r2SCAN meta-GGA gives Au$_3$Mg$_2$Y (space group P-3m1, #164) a volume per atom of 20 Å^3/atom.
r2SCAN meta-GGA predicts that Ti3MoAl2 (space group P-3m1) has a volume per atom of 16 Å^3/atom.
r2SCAN meta-GGA predicts that CaMnO2 (space group R-3m) has a volume per atom of 12 Å^3/atom.
r²SCAN+rVV10 predicts that LiGe$_2$Te$_3$ (space group C2/m, #12) has a volume per atom of 28 Å^3/atom.
r2SCAN meta-GGA predicts that CuAsO$_4$ (space group C2/c, #15) has a volume per atom of 13 Å^3/atom.
r2SCAN meta-GGA gives Ga$_3$CoSc (space group Pnma, #62) a volume per atom of 16 Å^3/atom.
r2SCAN meta-GGA predicts that Sc$_4$C$_2$S (space group R-3m, #166) has a volume per atom of 16 Å^3/atom.
r2SCAN meta-GGA predicts that strontium germanate (SrGeO$_3$) (space group P-1, #2) has a volume per atom of 16 Å^3/atom. As measured, SrGeO3 (C2/c) has a volume of 15.91 Å³/atom (293 K, diffraction).
r2SCAN meta-GGA predicts that In$_9$Ag$_2$Ca$_3$ (space group Immm, #71) has a volume per atom of 25 Å^3/atom.
r2SCAN meta-GGA gives Co$_7$Fe$_9$ (space group Pm-3m, #221) a volume per atom of 11 Å^3/atom.
r2SCAN meta-GGA predicts that Au4(SO4)Te (space group P213) has a volume per atom of 17 Å^3/atom.
r2SCAN meta-GGA predicts that CoNbB$_2$ (space group Pnma, #62) has a volume per atom of 10 Å^3/atom. Experimentally, it has a volume of 9.72 Å³/atom (diffraction).
r2SCAN meta-GGA gives MoRbSbO$_6$ (space group Ima2, #46) a volume per atom of 15 Å^3/atom.
HSE06 hybrid DFT gives Ag$_3$Te$_2$ (space group P-42$_1$m, #113) a volume per atom of 27 Å^3/atom.
DFT (PBEsol) predicts that Al$_3$AuY$_3$ (space group C2/m, #12) has a volume per atom of 23 Å^3/atom.
r2SCAN meta-GGA gives InGeO$_3$ (space group P-31m, #162) a volume per atom of 15 Å^3/atom.